DFT results

TaAgO₃ (space group #15) / r²SCAN / calculated least direct gap 2.38 eV
Na2PdS2 (space group Immm) / r2SCAN, of the electrons alone, at long wavelengths / birefringence 1.059 / refractive index 2.508
PdScAs (space group #216) / HSE / calculated least direct gap 1.12 eV
GaV₃Ta₂ (space group #194) / r²SCAN / magnetic moment 0.00 μB per atom
Ta₂TlCsSe₆ (space group #1) / r2SCAN+rVV10 / density 6.82 g/cm³ / cohesive energy 4.55 eV/atom / states at Fermi level 0.055 per eV per atom
BaS2 (space group I4/mcm) / r2SCAN+rVV10 / volume 27.3 Å³ per atom; vs measured: BaS2 (C2/c): volume 29.04 Å³/atom (diffraction)
Cs2SbP (space group P212121) / r2SCAN+rVV10 / formation energy -0.57 eV per atom
Th₂La (space group #166) / linear response in PBEsol / electron-phonon coupling λ 0.76
TiO₅Se (space group #14) / r2SCAN+rVV10 / volume 12.8 Å³ per atom
InAgS₂ (space group #166) / HSE / calculated least direct gap 1.04 eV / density 5.93 g/cm³ / energy above competing phases 92 meV/atom; vs measured: InAgS2 (chalcopyrite, I-42d): band gap 1.9 eV (direct, at unspecified low temperature, electroreflectance), density 5 g/cm³ (low-temperature form)
CrInCs₂I₆ (space group #225) / r2SCAN, averaged at 300 K / mean hole mass 0.31 mₑ
IrRuSb₂ (space group #11), element: Sb / a learned potential, harmonic, on a structure that the potential relaxed and DFT didn't / lowest optical phonon at Γ (negative if imaginary) by a learned potential 71 cm⁻¹ / highest phonon at Γ without the LO shift by a learned potential 244 cm⁻¹ / lowest phonon among the waves that double the cell (negative if imaginary) by a learned potential 53 cm⁻¹ / most imaginary phonon (negative, or 0 if there is none) by a learned potential 0 cm⁻¹ / top of the phonon spectrum by a learned potential 259 cm⁻¹ / mean phonon frequency by a learned potential 155 cm⁻¹
RuCoMgSc₅ (space group #8) / r²SCAN / density 4.22 g/cm³ / energy above competing phases 125 meV/atom / cohesive energy 4.29 eV/atom / states at Fermi level 0.77 per eV per atom
BeTaB (space group #74) / r²SCAN / formation energy -0.64 eV per atom
PbSrS₂ (space group #123) / r2SCAN with spin-orbit coupling / spin splitting at the valence edge in r2SCAN 0.000 meV / Rashba coefficient of the valence edge in r2SCAN 0.00 eV Å / spin splitting at the conduction edge in r2SCAN 0.000 meV / Rashba coefficient of the conduction edge in r2SCAN 0.00 eV Å / valley splitting of the valence edge in r2SCAN 0.000 meV
SbTeI (space group #62) / HSE / calculated band gap 1.48 eV; vs measured: SbTeI (phase not stated): optical gap 1.28 eV (in the basal plane, light polarised E perpendicular to c)
B8 BaO / DD-r2SCANH with spin-orbit coupling / calculated band gap 4.70 eV; vs measured: BaO (rocksalt, Fm-3m): band gap 4.0 eV
Ca₂B₂O₅ (space group #14) / r²SCAN (remark: or more) / hole mass in the heaviest direction 50 mₑ
PdBaAs (space group #198) / r2SCAN+rVV10 / magnetic moment 0.00 μB per atom
ZrHfS₆ (space group #6) / HSE06+D3 / calculated least direct gap 1.97 eV / density 4.88 g/cm³ / energy above competing phases 0 meV/atom
Zr₂RhN₂ (space group #139) / r²SCAN / magnetic moment 0.00 μB per atom
NaAuSe (space group Pmma) / r²SCAN (remark: without LO-TO splitting) / highest zone-center phonon 245 cm⁻¹
FeSi (space group #221) / r²SCAN / magnetic moment 0.00 μB per atom; vs measured: FeSi (phase not stated): saturation moment per atom 0.1 μB (5 K, disordered alloy, per Fe atom, magnetisation measurements)
GaZnMnGe₂ (space group #67) / r²SCAN / largest atomic moment 2.22 μB / magnetisation 0.00 T / size of the spin polarisation at Fermi level 0.0 % / lead of parallel spins over the best other order -40.4 meV per magnetic atom